1. Cd5S3Se2 in Cm, As substituting for S (site 1 of 2), 1 in 9: MS-B86bl theoretical maximum gap around the Fermi energy 0.873 eV, theoretical energy of the lowest unoccupied state relative to the highest occupied state 0.000 eV
2. In5Ga2AsSb6 in Cm, Al substituting for Ga (next to 1 As and 3 Sb), 1 in 6: DFT (LDA) theoretical energy of the lowest unoccupied state relative to the highest occupied state 0.000 eV
3. Sc2Cu2Sn (100) in P4/mbm, 3.5 Å film: PET-MAD-S 1.6 (machine-learned potential) specific surface energy 1.48 J/m2
4. Sr2Rh4PdSb3 in P-4m2, neutral Sr-site vacancy (V_Sr), 30-atom cell: DFT-r2SCAN density of states within about 0.4 eV of the Fermi energy 0.685 states/eV per atom
5. Sc3AuO6 in P-1, neutral O-site vacancy (V_O) (next to 4 Sc), 30-atom cell: DD-RSH-CAM theoretical maximum gap around the Fermi energy 3.541 eV, theoretical energy of the lowest unoccupied state relative to the highest occupied state 3.541 eV
6. Ta4InSe4S4 (001) in F-43m, 15.6 Å film: DFT-r2SCAN density of states within about 0.2 eV of the Fermi energy 0.362 states/eV per atom
7. L12 PtNi3 (111), 4.2 Å film: HSEsol theoretical band gap 0.00 eV
8. Hg2Zn4S3Se3 in P1, S-site Bi (Bi_S) (site 2 of 3), 1 in 6: DFT-r2SCAN ΔE_sub 2.63 eV
9. Mo2CoB2 (100) in Immm, 6.3 Å film: DFT-r2SCAN average nearest-neighbor distance 2.028 angstrom, film thickness (nucleus to nucleus) 4.568 angstrom, shortest nearest-neighbor distance 1.794 angstrom
10. SrB2MnO6 in R-3, neutral B-on-Mn antisite (B_Mn), 40-atom cell, from the pure elements: r²SCAN+rVV10 (remark: doubtful: it includes the strain energy of another functional's geometry) formation enthalpy 3.17 eV
11. Ir3RhAl6 in P3m1, neutral Al vacancy (site 1 of 6), 30-atom cell: optB88-vdW density of states within about 0.4 eV of the Fermi energy 0.440 states/eV per atom
12. Fe3AlGe in R-3m: DFT-PBEsol cell parameter a 4.983 angstrom, c 17.86 angstrom, D_calc 6.932 g/cm^3, average nearest-neighbor distance 2.444 angstrom, shortest nearest-neighbor distance 2.432 angstrom
13. ordered Nb3Se0.75S0.25 in Fm-3: DFT-PBEsol average volume per atom 16.2 Å^3/atom
14. CdZn2SeTe2 (100) in I-4m2, 8.6 Å film: DFT-r2SCAN electron affinity (EA) 3.69 eV
15. Ti4GeC2P in P-6m2, neutral C self-interstitial (C_i), 32-atom cell: DFT-HSE06 density of states within about 0.4 eV of the Fermi energy 0.277 states/eV per atom
16. Cu2CdSiS2Se2 in C2, Tl substituting for Cd, 1 in 4: DFT-r2SCAN cell parameter a 11.78 angstrom, unit cell dimension b 5.664 angstrom, c 5.675 angstrom, average distance from the impurity site to the 4 nearest atoms 2.782 angstrom, relative change in volume per atom 1.508 %
17. Pd15AuIn4 in P4/mmm, neutral Au-on-In antisite (Au_In) (site 2 of 2), 40-atom cell: DFT-r2SCAN density of states within about 0.4 eV of the Fermi energy 0.820 states/eV per atom
18. L10 CoNi (110), 3.4 Å film: DFT (LDA) work function φ 5.20 eV
19. LiRuO3 (001) in Pnma, 10.0 Å film: MACE-MPA-0 (machine-learned potential) specific surface energy 0.87 J/m2
20. Ti4CoBi2 (101) in I4/mcm, 10.9 Å film: DFT-r2SCAN (remark: doubtful: it includes the strain energy of another functional's geometry) specific surface energy 1.58 J/m2
21. LaRhGa5 in P4/mmm, neutral La interstitial, 28-atom cell: DFT-r2SCAN density of states within about 0.4 eV of the Fermi energy 0.405 states/eV per atom
22. θ-alumina: DFT-r2SCAN average volume per atom 9.4 Å^3/atom [lab value: volume 9.37 Å³/atom (diffraction)]
23. ordered Sn0.5Ge0.5 in P3m1, neutral Ge-site vacancy (V_Ge) (site 1 of 6), 36-atom cell, Ge-rich: SG4 (remark: doubtful: it includes the strain energy of another functional's geometry) formation enthalpy 1.33 eV
24. MgLaPt in P31m, neutral Mg-site vacancy (V_Mg), 27-atom cell, from the pure elements: DFT-HSE06 (remark: doubtful: it includes the strain energy of another functional's geometry) formation enthalpy 1.34 eV
25. TiMo (010) in Pmmn, 8.9 Å film: DFT-HSE06 density of states within about 0.2 eV of the Fermi energy 0.694 states/eV per atom
26. MnGaGe in P4/nmm, Sn substituting for Ge, 1 in 8: DFT-HSE06 density of states within about 0.4 eV of the Fermi energy 0.272 states/eV per atom, electron spin polarization in an energy window around EF -3.05 %, total spin magnetic moment of the cell 30.2 Bohr magnetons, largest local magnetic moment (spin contribution) 4.035 Bohr magnetons
27. Mn3Al3Si2Ge in Fmm2: DFT-HSE06 (remark: doubtful: it includes the strain energy of another functional's geometry) mixing enthalpy with respect to I4mm MnAlSi and I4mm MnAlGe 8.149 meV atom⁻¹
28. Ti2HgCl4 in C2/m: r²SCAN+D3(BJ) ΔHf -1.51 eV/atom
29. delta-Pd2Al3: HISS density of states within about 0.4 eV of the Fermi energy 0.194 states/eV per atom
30. Li2MgZrSeS3 in Pm: DFT-HSE06 (remark: doubtful: it includes the strain energy of another functional's geometry) mixing enthalpy with respect to P2/m Li2MgZrSe4 and P2/m Li2MgZrS4 10.97 meV atom⁻¹
31. NaAlSe2 in I-42d: DFT-PBEsol theoretical band gap 2.52 eV
32. Sn3PtS4Se4 in P1, neutral Se-on-Sn antisite (Se_Sn) (site 2 of 3), 24-atom cell, from the pure elements: r²SCAN+D3(BJ) formation enthalpy 2.25 eV